Computed values

We ran DFT (PBE) on TiVC2 [R-3m, no. 166] (ε_biax = +2% in the (11-20) plane, all other strains zero) and found that its N(E) within ~0.2 eV of EF is 0.453 states/eV per atom, its Fermi velocity averaged over the Fermi surface is 3.817 10⁵ m/s, its E(ε) − E(0) is 15.45 meV per atom and its mean in-plane stress σ∥ (positive = tensile) is 12.48 GPa. We ran hybrid DFT (HSE06) on Zr3SiO8 [Cmmm, no. 65] and found that its calculated direct band gap is 4.143 eV. We ran PBE0 on YRh3C [Pm-3m, no. 221] (-1.5% uniaxial deformation along [111]) and found that its calculated band gap is 0.00 eV. We ran PET-OMat-S (machine-learned potential) on rubidium iron molybdate [P-3m1, no. 164] (-3% uniaxial deformation along [1-100]) and found that its E(ε) − E(0) is -1.055 meV per atom and its uniaxial normal stress (compression negative) is 0.217 GPa. We ran GFN1-xTB (tight binding) on Bi2Te3 [R-3m] (+1.6% biaxial strain in the (0001) plane) (remark: without LO-TO splitting) and found that its highest optical phonon frequency at Γ is 171 1/cm. Experiment gives unstrained Bi2Te3 (R-3m) a highest zone-centre phonon of 134 cm⁻¹ (single crystal, 298 K, A1g Raman mode, bulk, Raman spectroscopy). When CsTiOSe [Pmm2, no. 25] is calculated with SevenNet-0 (machine-learned potential), the Voigt–Reuss–Hill shear modulus is 9.16 GPa, the E_Hill is 25.32 GPa, the polycrystalline Poisson's ratio ν (Hill average) is 0.382, the longitudinal wave velocity of the polycrystalline aggregate is 3.398 km s⁻¹, the transverse wave speed cT in a polycrystalline solid is 1.486 km s⁻¹ and the Debye temperature from elastic constants is 165.3 K. We ran DFT (PBEsol) on Sn2ScTaO6 [P4/mmm] and found that its calculated direct band gap is 1.525 eV. When fluorite-type platinum dialuminide is calculated with DFT (PBE), the volume is 17.6 Å³/atom. In the lab, it shows a volume of 17.20 Å³/atom (diffraction). When CoNi4Si10 [C2/m, no. 12] (ε_biax = +1% in the (001) plane, all other strains zero) is calculated with MACE-MPA-0 (machine-learned potential), the E(ε) − E(0) is 3.046 meV per atom and the mean in-plane stress σ∥ (positive = tensile) is 3.533 GPa. We ran r2SCAN+D3(BJ)-ATM on HfNbTi2O8 [Cmm2] (+1.5% shear strain between [100] and [001]) and found that its calculated band gap is 0.00 eV. We ran HSE06@PBE on Mg3CdHgSSe4 [Pm, no. 6] (ε_biax = +2.4% in the (001) plane, all other strains zero) and found that its calculated direct band gap is 1.444 eV. When GeSb2Se2Te2 [I-4m2] (at 4 GPa) is calculated with MACE-MPA-0 (machine-learned potential), the volume is 26.7 Å³/atom. We ran revTPSS on La2RuAlO6 [P4/mmm] and found that its N(E) within ~0.2 eV of EF is 0.358 states/eV per atom. We ran Stillinger-Weber (force field) on HgZn3S4 [P3m1] (+0.75% biaxial strain in the (0001) plane) and found that its E(ε) − E(0) is 0.912 meV per atom and its mean in-plane stress σ∥ (positive = tensile) is 0.937 GPa. We ran DFT (PBE) on PdNiSi2 [Pmn21] and found that its cell parameter a is 3.407 angstrom, its b is 5.436 angstrom, its lattice constant c is 5.921 angstrom, its crystallographic density Dx is 6.701 g/cm³ and its ⟨dNN⟩ is 2.357 angstrom. We ran PBE+D3(BJ) on GeSiO4 [Cmmm] (-2% biaxial strain in the (001) plane) and found that its E(ε) − E(0) is 10.93 meV per atom and its mean in-plane stress σ∥ (positive = tensile) is -9.936 GPa.